First-principles data

formula; space group; method; shear modulus [GPa]; Young modulus [GPa]; expt.
A-type O3Y2; -; r²SCAN; 52; 140; O3Y2 (Ia-3): shear modulus = 67 GPa, Young's modulus = 173 GPa
Ca2CuSn2As; R3m; r²SCAN; 35; 86; -
CaMn2F6; Immm; r2SCAN+U; 34; 92; -
InSe; I4/mcm; r2SCAN+rVV10; 21; 51; -
AuF2; Immm; r²SCAN; 13; 34; -
Ga2S2Th3; R-3m; r²SCAN; 54; 139; -
M'-GdO4Ta; -; r²SCAN; 74; 193; -
Al4AuPt4Rh2Y; I4/mmm; r²SCAN; 54; 147; -
CuMoO4; C2/c; r2SCAN+U; 11; 24; -
H2MnN6V11; Imm2; r²SCAN; 121; 301; -
α-CaAlF5; C2/c; r²SCAN; 40; 105; -
ordered Mg0.75Zn0.25S; P-43m; r²SCAN; 24; 63; -
ScFe4Be8; I4/mmm; r²SCAN; 101; 240; -
SnTeS4; P2/c; r²SCAN; 13; 34; -
O25P12; Pmn21; r2SCAN+rVV10; 39; 91; -
MnO2; Pbcn; r²SCAN; 149; 369; -